{"formula": "Cu2Ga2SSe3", "sg": "C2, No. 5", "xc": "SevenNet-0 (machine-learned potential)", "lowest optical phonon frequency at Γ (imaginary shown as negative) [cm^-1]": 56.04}
{"formula": "GaAl4N2P3", "sg": "I-4m2, No. 119", "xc": "GGA-PBEsol", "B_0 [GPa]": 114}
{"formula": "Ag7Cu", "sg": "Fmmm, No. 69", "xc": "WC", "electronic density of states near the Fermi level (within about 0.2 eV) [states/eV per atom]": 0.268}
{"formula": "B7NP6", "sg": "I-4m2, No. 119", "xc": "GGA-PBEsol", "hole conductivity effective mass (directional harmonic mean) [m_0]": 0.315, "arithmetic mean of the Voigt and Reuss shear moduli [GPa]": 139.2, "isotropic Young's modulus in the Voigt–Reuss–Hill (VRH) scheme [GPa]": 333.0, "C11 [GPa]": 421.2, "C12 [GPa]": 32.69}
{"formula": "CoGe", "sg": "Pnma, No. 62", "xc": "optB88-vdW", "electronic density of states near the Fermi level (within about 0.4 eV) [states/eV per atom]": 0.858}
{"formula": "Na2InGaS4", "sg": "I-42m", "xc": "TPSSh", "theoretical energy gap [eV]": 2.4}
{"formula": "Mg4IrCu", "sg": "I422", "case": "at 10 GPa", "xc": "HSE", "electronic density of states near the Fermi level (within about 0.2 eV) [states/eV per atom]": 0.132}
{"formula": "SnZn3Te4", "sg": "P-43m, No. 215", "xc": "GGA-PBEsol", "lowest optical phonon frequency at Γ (imaginary shown as negative) [cm^-1]": 27.13}
{"formula": "Ta4Mo", "sg": "R-3m, No. 166", "xc": "PBEsol+DMFT", "largest paramagnetic-state d-shell local moment at long times [Bohr magnetons]": 0.075, "largest equal-time local magnetic moment of any d shell [Bohr magnetons]": 1.718, "quasi-particle mass in units of the bare band mass": 1.014}
{"formula": "Ti6PdSb2", "sg": "P-62m, No. 189", "xc": "GGA-PBEsol", "room-temperature resistivity [micro-ohm cm]": 61}
{"formula": "MgSnF6", "sg": "R-3, No. 148", "xc": "QSGW", "theoretical energy gap [eV]": 12.0}
{"formula": "PtTe", "sg": "R-3m, No. 166", "case": "+0.8% biaxial strain in the (0001) plane", "experiment": "PtTe (R-3m): highest zone-centre phonon 185.1 cm⁻¹ (film, Raman)", "xc": "r2SCAN+D3(BJ)", "remark": "without LO-TO splitting", "highest phonon wavenumber at q = 0 (without LO–TO splitting) [cm^-1]": 176}